Formula	Symmetry	System	lab value	Functional	Remark	Result
Co4Cu3	I4/mmm	-	-	DFT-PBEsol	-	density of states within about 0.2 eV of the Fermi energy 0.943 states/eV per atom; spin polarisation in the vicinity of the Fermi level -62.27 %; largest on-site spin moment 1.476 Bohr magnetons
AuRuCa2O6	R3	-	-	MACE-MPA-0 (machine-learned potential)	without LO-TO splitting	highest Γ-point phonon frequency 532 cm-1
FeRhCaAsP	Imm2	+2.25% shear, axes [010] and [001]	-	DFT-r2SCAN	-	average nearest-neighbor distance ⟨d_NN⟩ 2.447 Å; shortest As–neighbor distance in the first coordination shell 2.384 Å; maximum first-shell bond length around arsenic 2.998 Å
W3VS8	P-6m2	-	-	r2SCAN+rVV10	-	magnetic moment per atom 0.08 μB per atom
Nb9Cr	P4/mmm	-	-	DFT-PBEsol	-	atomic volume 16.8 Å³/atom
Al9NbTi2	C2/m	-	-	TPSS	-	density of states within about 0.4 eV of the Fermi energy 0.353 states/eV per atom
Pd3V	Fmmm	+2% (001) biaxial strain	-	TPSS	-	magnetic moment per atom 0.00 μB per atom
B6N5Sb	Cm	-	-	PET-OMAD-S (machine-learned potential)	without LO-TO splitting	highest Γ-point phonon frequency 1365 cm-1
Sn3Co2	P-4c2	-1% (001) biaxial strain	-	DFT-PBEsol	-	a-axis length 5.969 Å; unit cell dimension c 9.720 Å; mass per unit volume 9.092 g/cm³; average nearest-neighbor distance ⟨d_NN⟩ 2.515 Å; shortest Co–neighbor distance in the first coordination shell 2.509 Å; maximum first-shell bond length around cobalt 2.650 Å
Zn2Hg4S3Te3	P3m1	at p = 3 GPa	-	PET-MAD-S 1.6 (machine-learned potential)	-	atomic volume 26.8 Å³/atom
Ir3PtPd3Al	C2/c	-	-	DFT-PBEsol	-	incompressibility 269 GPa
ordered PbZnS0.5Se1.5	R3m	-	-	optB88-vdW	-	m_e* 0.69 m_0
Rh5NiCu4	P3m1	-	-	DFT-HSE06	-	atomic volume 12.8 Å³/atom
C6H6N4O2	P-1	-2% (100) biaxial strain	-	HISS	doubtful	harmonic mean of the directional hole effective masses 4.574 m_0
HfGaCr3Se8	R3m	parallel spin configuration	-	DFT-HSE06	-	largest on-site spin moment 3.087 Bohr magnetons
Pd2TeSe6	P-31m	-	-	AM05	doubtful	density of states within about 0.2 eV of the Fermi energy 0.418 states/eV per atom
AlCuRh2	P2/m	-	-	OFR2	-	atomic volume 13.1 Å³/atom
Ca3SiO	Imma	-	Ca3SiO (Pnma): volume = 20.98 Å³/atom (diffraction)	GAM	-	atomic volume 21.1 Å³/atom
Sn8Co	P-62m	-	-	vdW-DF2	doubtful	density of states within about 0.2 eV of the Fermi energy 0.697 states/eV per atom
In4NP2As	P3m1	-	-	DFT-r2SCAN	-	mass per unit volume 5.343 g/cm³; average nearest-neighbor distance ⟨d_NN⟩ 2.425 Å; a-axis length 4.052 Å; unit cell dimension c 13.34 Å; mean distance between the In site and its first-shell neighbors 2.487 Å
ordered Hg0.4Zn0.6Se0.4S0.2Te0.4	P1	Cm ordering, 54% unlike pairs	-	Stillinger-Weber (force field)	-	atomic volume 26.3 Å³/atom
In5C3N	P6_3mc	-0.75% (10-10) biaxial strain	-	DFT-r2SCAN	-	atomic volume 16.6 Å³/atom
La2Mg2Sb2N	I4/mmm	-	-	DFT-r2SCAN	-	elastic modulus C33 135.5 GPa; elastic modulus C44 28.28 GPa; Poisson's ratio (Hill) 0.236; speed of sound (longitudinal, polycrystalline) 4.544 km s⁻¹; transverse elastic wave velocity in the polycrystal 2.671 km s⁻¹; Debye temperature from elastic constants 304.9 K
SnCuSc3Se7	P6_3	-	-	DFT-PBEsol	-	atomic volume 21.4 Å³/atom